Calculated properties

When the zirconium tin nitride ZrSn$_{2}$N$_{4}$ (Pm) is calculated with PET-OMat-S (machine-learned potential), the mean atomic volume is 17.2 Å^3/atom.

When the indium aluminum phosphide In$_{2}$AlP$_{3}$ (P3m1) ((11-20)-plane biaxial strain: +2%) is calculated with PET-OMat-S (machine-learned potential), the mean atomic volume is 25.1 Å^3/atom.

We ran revPBE on TiSi3O8 (R3m) and found that its mean atomic volume is 19.3 Å^3/atom.

When RbZn4As3 (P4/mmm) (+1.5% biaxial strain in the (001) plane) is calculated with PET-OMat-S (machine-learned potential), the mean atomic volume is 23.9 Å^3/atom. In experiments on unstrained RbZn4As3 (P4/mmm), the volume is 22.52 Å³/atom (200 K, diffraction).

We ran r²SCAN on ordered W$_{0.5}$Mo$_{0.5}$O$_{3}$ (Imma) and found that its mean atomic volume is 14.1 Å^3/atom.

When WTiO4 (Cmmm) is calculated with PBEsol, the mean atomic volume is 10.7 Å^3/atom.

We ran PBE on the magnesium platinum nickel silicide Mg$_{8}$Pt$_{3}$Ni$_{3}$Si$_{2}$ (R32) and found that its mean atomic volume is 15.4 Å^3/atom.

We ran PBEsol+D3 on NaI (Fm-3m) and found that its mean atomic volume is 31.3 Å^3/atom. Experimentally, NaI (Fm-3m) has a volume of 33.90 Å³/atom (diffraction).

We ran PBE on the tin tungsten oxide SnWO$_{5}$ (I4mm) and found that its mean atomic volume is 19.0 Å^3/atom.

We ran LDA on the zinc tungsten oxide Zn$_{6}$WO$_{8}$ (Fm-3m) (under 6 GPa pressure) and found that its mean atomic volume is 10.0 Å^3/atom.

We ran PBEsol on B2 YCu (under 1 GPa pressure) and found that its mean atomic volume is 19.8 Å^3/atom.

We ran PBE on ordered Sn$_{0.125}$Ge$_{0.125}$Si$_{0.75}$ (P1) and found that its mean atomic volume is 22.5 Å^3/atom.